Compound; Space group; System; Method; Remark; Highest-frequency Γ mode without LO–TO splitting [cm⁻¹]; expt.
orthorhombic N2TaV; Imm2; -; PBEsol; without LO-TO splitting; 675; -
low cristobalite (O2Si); -; at 6 GPa; PET-OMAD-S (machine-learned potential); without LO-TO splitting; 1119; O2Si (P41212) at ambient pressure: highest zone-centre phonon = 1196 cm⁻¹ (powder, infrared spectroscopy)
PdAuInSb; P3m1; -; PBEsol; without LO-TO splitting; 183; -
rhombohedral Ba2IP; R-3m; -; PET-OMat-S+D3(BJ) (machine-learned potential); without LO-TO splitting; 207; -
L12 Pt3Y; -; +2% (001) biaxial strain, out-of-plane dimension fixed; r2SCAN; without LO-TO splitting; 181; -
hexagonal CuIn2Ni3; P-6m2; -; PBEsol; without LO-TO splitting; 277; -
cubic ordered In0.5Al0.5; Fd-3m; -; PBEsol; without LO-TO splitting; 146; -
fluorite-type Al2Pt; Fm-3m; at 4.5 GPa; PBEsol; without LO-TO splitting; 315; -
trigonal C2HfSi; P3m1; -; PBEsol; without LO-TO splitting; 782; -
rock-salt AgBr; Fm-3m; at 2 GPa; PET-OMAD-S (machine-learned potential); without LO-TO splitting; 102; AgBr (Fm-3m) at ambient pressure: highest zone-centre phonon = 79 cm⁻¹ (290 K, far-infrared reflection)
rhombohedral AlF3; -; at 2.5 GPa; PBEsol; without LO-TO splitting; 687; -
AlB2-type B2Zr; P6/mmm; (11-20) in-plane biaxial strain of -2.4%; PBEsol; without LO-TO splitting; 853; -